According to r²SCAN, tetragonal ZrNi2In5 (space group I4/mmm, No. 139) has a volume of 18.7 Å³/atom. According to WC, orthorhombic YAlGaN3 (space group Imm2, No. 44) (at the lattice parameters of YScGaN3) has a theoretical smallest direct gap of 0.920 eV. At the HSE06 level, Zr5Se6Te4 (space group P-3m1) (-0.5% biaxial strain in the (0001) plane) shows a theoretical band gap of 0.00 eV. According to r²SCAN, Mg2ZrTiO6 (space group R3) (+1.2% biaxial strain in the (11-20) plane) has a lattice constant a of 5.210 Å, a lattice constant c of 28.33 Å, a density of 4.290 g/cm³, a mean distance to the nearest neighbour of 1.969 Å, a shortest distance from O to its first shell of neighbours of 1.875 Å and a longest distance from O to its first shell of neighbours of 2.249 Å. According to r²SCAN+D4, rhombohedral Ca2AuP (space group R3m, No. 160) has a volume of 26.7 Å³/atom. According to HSE06, monoclinic Ag3InP2O8 (space group C2/m, No. 12) (ε_biax = -1.5% in the (001) plane) has a mean electron effective mass of 0.45 m_e. According to SevenNet-0 (machine-learned potential), cubic Ag2CuSn (space group Fm-3m, No. 225) has a lowest optical phonon at the zone centre (negative if imaginary) of 78.75 cm⁻¹. At the PET-OMAD-S (machine-learned potential) level, monoclinic RbNbP2O8 (space group C2/m, No. 12) (remark: doubtful: the cell is unstable against strain in DFT) shows a bulk modulus of 27 GPa. At the r²SCAN+D4 level, orthorhombic CuInSbS4 (space group Imma, No. 74) shows a density of states within about 0.4 eV of the Fermi level of 0.277 states/eV per atom. At the HSE03 level, tetragonal Pt3In (space group I4/mmm, No. 139) (+2.4% strain applied along the [110] axis) shows a volume of 16.3 Å³/atom. As measured, unstrained Pt3In (Pm-3m) has a volume of 15.86 Å³/atom (diffraction). At the HSE06 level, monoclinic TiNb3Co2Si4 (space group C2, No. 5) shows a density of states within about 0.2 eV of the Fermi level of 0.510 states/eV per atom. According to HSE06, orthorhombic MgAs2 (space group Cmce, No. 64) (at the lattice parameters of MgP2) has a theoretical band gap of 0.78 eV.